First-principles data

With HSE06@PBE, we obtain for Ir2SbAsS2 [P2_1] a calculated minimum direct band gap of 2.368 eV. With DFT-PBEsol, we obtain for the (101) surface of ThCr2Si2-type BaRu2As2 [I4/mmm] (3.9 Å film) (remark: doubtful: the gap is so narrow that the bands may be crossed or inverted) a calculated minimum direct band gap of 0.102 eV. With DFT-PBE, we obtain for hafnium titanate (HfTiO4) [P2_1/m] a calculated minimum direct band gap of 3.434 eV. With DFT-PBE, we obtain for a (0001) film of Al2O3 (about 9 Å thick) a calculated minimum direct band gap of 4.908 eV. With DFT (LDA), we obtain for the RbGaF4(100) surface [I-4m2] (14.8 Å film) a calculated minimum direct band gap of 4.757 eV. With GLLB-SC, we obtain for Sb4Se3Te3 [Pm] a calculated minimum direct band gap of 0.842 eV. Calculations on the alpha-cristobalite germanium oxide(001) surface [P4_12_12] (7.2 Å film) with HSE06@PBE yield a calculated minimum direct band gap of 3.816 eV. Experimentally, bulk GeO2 (rutile, P42/mnm) has a band gap of 4.6 eV (single crystal, spectroscopic ellipsometry). Calculations on indium(II) sulfide (InS) [P-6m2] with r2SCAN+D3(BJ) yield a calculated minimum direct band gap of 1.183 eV. Measurements on InS (Pnnm) find a smallest direct gap of 2.44 eV (single crystal, 300 K, optical measurements). Calculations on cubic argentous oxide with DFT-HSE06 yield a calculated minimum direct band gap of 1.126 eV. Experimentally, Ag2O (Pn-3m) has a band gap of 1.2 eV (approximate value). With PBE0, we obtain for the Ca2VN3(001) surface [C2/c] (11.5 Å film) a calculated minimum direct band gap of 3.452 eV. With DFT (LDA), we obtain for the KNaTe(001) surface [Pnma] (9.2 Å film) a calculated minimum direct band gap of 1.747 eV. With HSE03, we obtain for the AlBiO3(11-20) surface [R-3] (5.0 Å film) a calculated minimum direct band gap of 3.818 eV. Calculations on a (010) slab of hafnium zirconate (HfZrO4) [Pc] (5.0 Å film) with HSE06@PBE yield a calculated minimum direct band gap of 5.283 eV. Calculations on the GeSiO4(001) surface [P2_1/c] (4.7 Å film) with DFT-PBE yield a calculated minimum direct band gap of 4.086 eV. With DFT-r2SCAN, we obtain for a (010) film of YScInN3 (about 7 Å thick (on the ordered crystal's own axes), with Bi for the outermost Y) a calculated minimum direct band gap of 0.897 eV. Calculations on a sheet of WMoSSe3 [Cm] (2 layers) with r2SCAN+D3(BJ) yield a calculated minimum direct band gap of 1.538 eV. Calculations on the (010) surface of Ga3AlAs4 [Cm] (4.1 Å film) with HSE06@PBE yield a calculated minimum direct band gap of 2.425 eV. Measurements on Ga0.75Al0.25As (alloy, F-43m) find a band gap of 1.81 eV (film, 300 K, direct, reflectivity). With DFT (LDA), we obtain for the GaAlAs2(11-20) surface [P3m1] (4.0 Å film) a calculated minimum direct band gap of 1.986 eV. Calculations on a sheet of indium(II) telluride (InTe) [P6_3/mmc] (3 layers) with HSE06@PBE yield a calculated minimum direct band gap of 1.296 eV. Experimentally, InTe (P63/mmc) has a band gap of 1.8 eV (film, 2 layers, scanning tunnelling spectroscopy). Calculations on the sphalerite-type cadmium(II) selenide(110) surface (17.2 Å film) with DFT-PBEsol yield a calculated minimum direct band gap of 0.968 eV. When bulk CdSe (zincblende, F-43m) is measured, the band gap is 1.7 eV (300 K). With HSE06@PBE, we obtain for CdGeO3 [R-3c] a calculated minimum direct band gap of 2.744 eV. Calculations on the In2Al3Sb5(11-20) surface [R3m] (8.9 Å film) with DFT (LDA) yield a calculated minimum direct band gap of 1.141 eV. Calculations on the GaBP2(11-20) surface [P3m1] (7.0 Å film) with SCAN yield a calculated minimum direct band gap of 1.410 eV. Calculations on the NaLiV2O6(001) surface [C2/c] (5.4 Å film) with DFT-PBEsol yield a calculated minimum direct band gap of 3.217 eV.